| Formula | Space group | System | experimental value | Method | Remark | Result |
|---|---|---|---|---|---|---|
| RhPd3 | Pmmm | - | - | MS-PBEl | doubtful | density of states within about 0.2 eV of the Fermi level 1.768 states/eV per atom; largest spin moment on one atom 0.001 μB |
| Cs4PtO4 | C2/m, no. 12 | - | - | TPSS | - | density of states within about 0.2 eV of the Fermi level 1.288 states/eV per atom |
| LaZnSi2 | P21/m, no. 11 | - | - | DFT-PBEsol | - | density of states within about 0.2 eV of the Fermi level 0.359 states/eV per atom |
| Ti2TaCo | Ama2, no. 40 | lattice fixed to that of Ti2TaIr | - | DFT-r2SCAN | - | density of states within about 0.2 eV of the Fermi level 1.163 states/eV per atom |
| titanium(II) sulfide (TiS) | P-6m2, no. 187 | at a pressure of 8 GPa | - | DFT-HSE06 | - | density of states within about 0.2 eV of the Fermi level 0.095 states/eV per atom |
| PtFe4Ni3 | C2 | - | - | DFT-PBEsol | - | density of states within about 0.2 eV of the Fermi level 0.937 states/eV per atom; spin polarisation near the Fermi level -53.03 %; largest spin moment on one atom 2.671 μB |
| CoPd3 | Pmmn | on the lattice of CoNi3 | unstrained CoPd3 (alloy, Fm-3m): ordered moment 2 μB (for Co, neutron diffuse scattering) | DFT-PBEsol | - | density of states within about 0.2 eV of the Fermi level 0.899 states/eV per atom; spin polarisation near the Fermi level -57.93 %; largest spin moment on one atom 1.850 μB |
| platinum (Pt) | R-3m, no. 166 | ε_biax = +2% in the (0001) plane | - | DFT-r2SCAN | - | density of states within about 0.2 eV of the Fermi level 1.898 states/eV per atom; mean Fermi velocity 3.230 10⁵ m/s; mean in-plane stress, positive in tension 5.465 GPa |
| NbV2P | Cmcm, no. 63 | -3% biaxial strain parallel to (001), zero out-of-plane strain | - | DFT-r2SCAN | - | density of states within about 0.2 eV of the Fermi level 0.505 states/eV per atom; mean in-plane stress, positive in tension -17.50 GPa |
| Ta3Ni2 | I4/mmm, no. 139 | - | - | vdW-DF3-opt1 | - | density of states within about 0.2 eV of the Fermi level 0.748 states/eV per atom |
| RuPdSi | P4/nmm, no. 129 | - | - | DFT-HSE06 | - | density of states within about 0.2 eV of the Fermi level 0.526 states/eV per atom |
| ZrNb2C2 | Immm, no. 71 | - | - | DFT-r2SCAN | - | density of states within about 0.2 eV of the Fermi level 0.298 states/eV per atom |
| TiAg8 | I4/mmm, no. 139 | - | - | DFT (LDA) | - | density of states within about 0.2 eV of the Fermi level 0.713 states/eV per atom; spin polarisation near the Fermi level 10.39 %; largest spin moment on one atom 0.608 μB |
| Ga4AsBi3 | R3m, no. 160 | - | - | MS0 | - | density of states within about 0.2 eV of the Fermi level 0.104 states/eV per atom |
| CrRh3 | Pm-3m, no. 221 | ε_biax = +2% in the (001) plane | - | DFT (LDA) | - | density of states within about 0.2 eV of the Fermi level 0.935 states/eV per atom; mean Fermi velocity 4.789 10⁵ m/s; spin polarisation near the Fermi level 39.36 %; largest spin moment on one atom 1.430 μB; magnetocrystalline anisotropy (positive for an easy axis) -0.008 meV/atom; magnetocrystalline anisotropy per volume (positive for an easy axis) -0.102 MJ/m³ |
| Sr2CdGeN | P21/m, no. 11 | - | - | r2SCAN+D3(BJ) | - | density of states within about 0.2 eV of the Fermi level 0.451 states/eV per atom |
| YAgCuSn | F-43m | on the lattice of YAgCuPb | - | DFT-r2SCAN | - | density of states within about 0.2 eV of the Fermi level 0.329 states/eV per atom |
| In3LaAs2 | P-3m1 | on the lattice of Li3LaAs2 | - | WC | - | density of states within about 0.2 eV of the Fermi level 0.565 states/eV per atom |
| MgCu2ZnO4 | Pmm2, no. 25 | lattice fixed to that of MgSn2ZnO4 | - | rev-vdW-DF2 | - | density of states within about 0.2 eV of the Fermi level 0.268 states/eV per atom; spin polarisation near the Fermi level -17.28 %; largest spin moment on one atom 0.567 μB |
| γ-zirconium monohydride | - | ε_biax = -0.8% in the (001) plane | - | rSCAN | - | density of states within about 0.2 eV of the Fermi level 0.461 states/eV per atom; energy relative to the unstrained cell 1.140 meV/atom; mean in-plane stress, positive in tension -1.397 GPa |
| TiMo3 | R-3m, no. 166 | +3% biaxial strain parallel to (11-20), zero out-of-plane strain | - | optB88-vdW | - | density of states within about 0.2 eV of the Fermi level 0.853 states/eV per atom; mean Fermi velocity 5.125 10⁵ m/s |
| CsCl-type lanthanum monophosphide | - | - | - | DFT-r2SCAN | - | density of states within about 0.2 eV of the Fermi level 0.255 states/eV per atom; mean Fermi velocity 3.940 10⁵ m/s |
| PdAuSn2 | P-3m1 | at 2 GPa | - | r2SCAN+rVV10 | - | density of states within about 0.2 eV of the Fermi level 0.312 states/eV per atom; mean Fermi velocity 10.46 10⁵ m/s |
| Ca2Ag2GaSn3 | Cm, no. 8 | at a pressure of 0.5 GPa | - | r2SCAN+SOC | - | density of states within about 0.2 eV of the Fermi level 0.373 states/eV per atom |
| Ba2Sr2Zn | I4/mmm, no. 139 | [100] axis strained uniaxially by +2.25% | - | DFT (LDA) | - | density of states within about 0.2 eV of the Fermi level 1.228 states/eV per atom |
| HfPd | P4/nmm, no. 129 | ε_biax = +3% in the (110) plane | - | optB88-vdW | - | density of states within about 0.2 eV of the Fermi level 0.921 states/eV per atom; mean Fermi velocity 2.276 10⁵ m/s |
| Co4Ag3 | R-3m, no. 166 | - | - | DFT-PBEsol | - | density of states within about 0.2 eV of the Fermi level 0.631 states/eV per atom; spin polarisation near the Fermi level -52.75 %; largest spin moment on one atom 1.747 μB |
| Sc2MnCuSn4 | Amm2, no. 38 | - | - | DFT-r2SCAN | - | density of states within about 0.2 eV of the Fermi level 0.398 states/eV per atom; spin polarisation near the Fermi level 10.56 %; largest spin moment on one atom 3.084 μB |
| Mo3Co2NiSi3 | P3m1, no. 156 | +2% strain along the [1-100] axis, no transverse cell relaxation | - | mBEEF | - | density of states within about 0.2 eV of the Fermi level 0.550 states/eV per atom |
| SnCN2 | P63/mmc, no. 194 | - | - | vdW-DF3-opt1 | - | density of states within about 0.2 eV of the Fermi level 0.056 states/eV per atom |
| Pd4Cu3Sn2 | C2/m, no. 12 | +2% biaxial strain parallel to (100), zero out-of-plane strain | - | DFT-PBEsol | - | density of states within about 0.2 eV of the Fermi level 0.295 states/eV per atom; energy relative to the unstrained cell 12.55 meV/atom; mean in-plane stress, positive in tension 6.493 GPa |
| ZrRuMnAl | F-43m | +1.6% uniaxial strain along [001] | - | OFR2 | - | density of states within about 0.2 eV of the Fermi level 0.892 states/eV per atom; mean Fermi velocity 1.740 10⁵ m/s; spin polarisation near the Fermi level -89.70 %; largest spin moment on one atom 2.137 μB |